First-principles data

LiNi (Pm-3m) / DFT-PBE / cell volume per atom: 11.2 Å3/atom
Be2Zn3S3Se2 (R3m), -1.5% isotropic strain within the (0001) plane / DFT-PBEsol / cell volume per atom: 18.0 Å3/atom
SnHfSSe3 (Pm) / r²SCAN+D3(BJ) / cell volume per atom: 25.3 Å3/atom
yttrium scandium gallium nitride YSc2GaN4 (I4/mmm) / DFT-PBEsol / cell volume per atom: 11.7 Å3/atom
corundum-type indium sesquioxide / PET-MAD-S 1.6 (machine-learned potential) / cell volume per atom: 12.7 Å3/atom; vs measured: volume = 12.61 Å³/atom (diffraction)
zinc monoxide (P4/mmm), -2.4% isotropic strain within the (001) plane / DFT (LDA) / cell volume per atom: 12.5 Å3/atom; vs measured: unstrained ZnO (P63mc): volume = 11.80 Å³/atom (diffraction)
full-Heusler VMn2Al / DFT-PBE (remark: doubtful) / cell volume per atom: 12.3 Å3/atom
WSSe (R3m) / GFN1-xTB (tight binding) / cell volume per atom: 17.5 Å3/atom
Zn2SSe (P3m1), -1.5% isotropic strain within the (0001) plane / Stillinger-Weber (force field) / cell volume per atom: 21.0 Å3/atom
Nb4Ag (I4/mmm) / SevenNet-l3i5 (machine-learned potential) (remark: doubtful: it relaxed to a cell whose proportions differ from the given one's by over 8%) / cell volume per atom: 18.5 Å3/atom
Ruddlesden-Popper Sr2TiO4 (I4/mmm), +2% biaxial strain in the (110) plane / DFT-PBEsol / cell volume per atom: 13.8 Å3/atom; vs measured: unstrained Sr2TiO4 (I4/mmm): volume = 13.58 Å³/atom (diffraction)
Co3Sb4O6F6 (I-43m) / PBE+U / cell volume per atom: 15.0 Å3/atom; vs measured: volume = 14.38 Å³/atom (293 K, diffraction)